Calculated properties

* NaAgCl2 (space group P4/mmm): GGA-PBEsol volume 20.8 Å³/atom
* ordered In0.5Al0.5As0.5P0.5 (space group No. 156): HSE06 theoretical band gap 1.42 eV
* In3PSb2 (space group P3m1): GGA-PBE volume 33.3 Å³/atom
* ordered Cd0.25Zn0.75S0.75Te0.125Se0.125 (space group No. 6), biaxial ε∥ = +2%, (100) plane: LDA hole mass (harmonic mean over directions) 0.264 m_e
* Ta2W3 (space group No. 69), +2% strain along [100], no Poisson relaxation: EAM (force field) energy relative to the unstrained cell 7.644 meV/atom, uniaxial stress, positive in tension 7.198 GPa
* CaMgHf2P4 (space group No. 123), [110]–[001] shear strain: +2.25%: LDA energy relative to the unstrained cell 1.287 meV/atom, shear stress 1.023 GPa
* NbVS4 (space group No. 187): LDA net moment 0.11 μB/atom
* ordered Sn0.5Ge0.5O2 (space group No. 71): MACE-MPA-0 (machine-learned potential) energy relative to the Cmmm order -1.846 meV/atom
* brookite titanium dioxide: r²SCAN volume 10.7 Å³/atom; vs experiment: volume = 10.72 Å³/atom (diffraction)
* Au2O3Br (space group No. 166): WC volume 16.4 Å³/atom
* Fe6GaSi (space group P4/mmm), at 10 GPa: GGA-PBE net moment 1.64 μB/atom
* NbTiGeSi3 (space group C2): PET-MAD-S 1.6 (machine-learned potential) lowest optical phonon at the zone centre (negative if imaginary) 151.9 cm⁻¹
* CrO2 (space group P42nm): GGA-PBE (remark: not the ground state) volume 9.6 Å³/atom; vs experiment: CrO2 (P42/mnm): volume = 9.50 Å³/atom (diffraction)
* NaAgIn2S4 (space group C2/m): PET-MAD-S 1.6+D3(BJ) (machine-learned potential) volume 20.3 Å³/atom
* Sr2NCl (strontium nitride chloride) (space group No. 166), biaxial ε∥ = -4.5%, (0001) plane: PET-MAD-S 1.6 (machine-learned potential) (remark: without LO-TO splitting) top optical phonon 426 cm-1
* Mg2SiO4 (magnesium orthosilicate) (space group No. 164): GGA-PBEsol lattice constant a 5.947 Å, lattice constant c 4.791 Å, density 3.184 g/cm³, mean distance to the nearest neighbour 1.774 Å; vs experiment: Mg2SiO4 (olivine, Pnma): density = 3.217 g/cm³
* Hf2CP (space group No. 166): PET-OMAD-S (machine-learned potential) volume 14.7 Å³/atom
* Ag2PtNi (space group No. 156): PW91 density of states within about 0.2 eV of the Fermi level 1.000 states/eV per atom, mean Fermi velocity 3.132 10⁵ m/s, spin polarisation near the Fermi level -59.72 %, largest spin moment on one atom 0.704 μB
* ordered Al0.25Ga0.75P (space group No. 215), (001) in-plane biaxial strain of +2.4%, no out-of-plane cell relaxation: GW (G0W0 from PBEsol) theoretical band gap 1.87 eV
* Zr6NiZn (space group No. 200): rSCAN density of states within about 0.2 eV of the Fermi level 1.201 states/eV per atom
* CaH4ZnO4, two-dimensional crystal: GGA-PBE electron affinity 1.52 eV
* Ba2TiSnO6 (space group No. 225), (001) in-plane biaxial strain of +1.6%, no out-of-plane cell relaxation: PBE0 theoretical band gap 5.02 eV
* Ba2HfTiO6 (space group P4/mmm), at 8 GPa: GGA-PBE mean electron mass 0.63 m_e
* Pb2TiRuO6 (space group No. 25), biaxial ε∥ = +0.8%, (001) plane: vdW-DF-cx theoretical band gap 0.00 eV
* Ba2SrTi3O9 (space group Cmmm), +3% biaxial strain in the (001) plane: GGA-PBEsol energy relative to the unstrained cell 22.41 meV/atom, mean in-plane stress, positive in tension 9.283 GPa
* ordered Ge0.75Si0.25 (space group No. 156): PET-OMAD-S (machine-learned potential) energy of formation 0.01 eV/atom
* Ca2TiPbO6 (space group No. 225): r2SCAN0 theoretical smallest direct gap 4.552 eV
* lonsdaleite germanium: GFN1-xTB (tight binding) (remark: without LO-TO splitting) top optical phonon 232 cm-1; vs experiment: highest zone-centre phonon = 299 cm⁻¹ (4-layer polytype, powder, Raman)
* TiSiO4 (titanium orthosilicate) (space group No. 12), +3% strain along [010], no Poisson relaxation: SCAN theoretical band gap 2.85 eV
* Ba3Sn2TiO9 (space group No. 123): BLYP theoretical smallest direct gap 1.485 eV
* LaN (lanthanum nitride) (space group No. 225), using the LaO cell parameters: PET-MAD-S 1.6 (machine-learned potential) bulk modulus 165 GPa; vs experiment: LaN (rocksalt (B1), Fm-3m): bulk modulus = 135 GPa (powder, 300 K, high-pressure XRD)
* MoTe2 (molybdenum ditelluride), two-dimensional crystal: PET-MAD-S 1.6 (machine-learned potential) mean in-plane Young's modulus of the sheet 85.01 N/m